First-principles data

CaNi2SiH in Cmcm was studied in r2SCAN, where its bulk modulus B0 equals 118 GPa. Within PBEsol, SrCoN in Pbcm is found to have a ΔEf of -0.6 eV per atom. GeSeS in P-1 was studied in r2SCAN+rVV10, where its ρ_calc equals 3.80 g/cm^3, its energy relative to competing phases equals 0 meV/atom and its cohesive energy equals 3.63 eV per atom. Experiment gives GeSeS (α) a density of 4 g/cm³. Within r2SCAN, Mn2Pd3 in I4/mmm is found to have a ΔEf of -0.5 eV per atom. Nb2Cu2B in R-3m was studied in r2SCAN, where its V/N equals 14 Å³/atom. Within r2SCAN, AlO(OH) in Pca21 is found to have a modulus of rigidity (G) of 148 GPa and a Young modulus of 351 GPa. In experiments on AlO(OH) (Pmn21), the shear modulus is 145.2 GPa (single crystal, Brillouin scattering). Within r2SCAN, YAg2ScO4 in P-3m1 is found to have a ρ_calc of 5.67 g/cm^3, an energy relative to competing phases of 41 meV/atom and a cohesive energy of 5.61 eV per atom. GaGe3N5 in Pm (treated as non-magnetic) was studied in r2SCAN, where its ΔEf equals -0.2 eV per atom. Within r2SCAN+rVV10, Zn3TeSe2 in P3m1 is found to have a ΔEf of -0.7 eV per atom. Within r2SCAN, Hf2V3FeC2 in P4mm is found to have a calculated band gap Eg of 0.0 eV. Ba2SiSb6 in P2_1/m was studied in r2SCAN, where its ρ_calc equals 5.50 g/cm^3, its energy relative to competing phases equals 124 meV/atom and its cohesive energy equals 3.16 eV per atom. Within r2SCAN+rVV10, PbIn2Te4 in P4/nbm (remark: with spin-orbit coupling) is found to have an energy relative to competing phases of 34 meV/atom. C10N2SeF6 in P21 was studied in r2SCAN+D4, where its modulus of rigidity (G) equals 6 GPa and its Young modulus equals 16 GPa. a (010)-oriented Mn2Ni surface in Pnma was studied in r2SCAN, where its work function equals 4.4 eV. Within derived from the RPA on the spins' coupling (on r2SCAN+U's orbitals), Ni10O9(OH)2 in P-3m1 is found to have a RPA stabilization energy of the lowest antiferro- or ferrimagnetic order over FM of 101 meV per magnetic atom. BaNi2Al in Cmme was studied in the learned potential PET-OMat, at its own relaxed structure and not DFT's, where its V0 (MLIP-relaxed structure) equals 25.27 Å³/atom, its formation energy from a machine learning potential at its own optimized geometries equals -0.343 eV per atom and its formation energy with respect to competing phases, with relaxations and energies from the same ML interatomic potential equals 50 meV/atom. Within r2SCAN+rVV10 fit to orders, CrSbSe3 in Pnma is found to have a magnon band width W_mag (fit to spin configurations) of 75 meV, a θCW (fit to energies of magnetic configurations) of 283 K and a MFA Curie temperature from a fit to different magnetic orderings of 283 K. Within r2SCAN, V4Pd5Cu in P4/m is found to have a magnetic moment per atom of 0.0 Bohr magnetons per atom. CaFe2Si2 in I4/mmm (double counting: fixed, bands: r2scan, kelvin: 600) was studied in r2SCAN+DMFT at 600 K with a fixed double counting, paramagnetic, where its charge gap of the paramagnetic DMFT solution equals 0.0 eV, its largest PM-state long-lived site magnetic moment along one axis calculated with DMFT equals 0.91 μ_B and its maximum instantaneous local moment along a single axis (DMFT) equals 1.91 μ_B. Within r2SCAN, Ca2Fe2TaN5 in R-3m is found to have a V/N of 11 Å³/atom. L12 TiCo3 in Pm-3m (double counting: fixed, bands: r2scan, kelvin: 600) was studied in r2SCAN+DMFT at 600 K with a fixed double counting, paramagnetic, where its charge gap of the paramagnetic DMFT solution equals 0.0 eV, its ratio of the DMFT effective mass to the band mass equals 1.45, its DMFT Sommerfeld coefficient per mole of formula units equals 13.8 mJ/(mol K²), its largest PM-state long-lived site magnetic moment along one axis calculated with DMFT equals 0.21 μ_B and its maximum instantaneous local moment along a single axis (DMFT) equals 1.59 μ_B. Within r2SCAN, the (11-23) surface of Ni4AlSi3 in R3 (no spin) is found to have an E_surf of 1.2 J/m2. Within r2SCAN, Ti2Fe3IrSi2 in Pn-3m is found to have a V/N of 12 Å³/atom. As2Se3 in P2_1/m was studied in r2SCAN+D4, where its modulus of rigidity (G) equals 16 GPa and its Young modulus equals 38 GPa. When As2Se3 (amorphous) is measured, the shear modulus is 7 GPa (solid-like (unrelaxed) modulus of the glass). When As2Se3 (amorphous, glass) is measured, the Young's modulus is 18.3 GPa.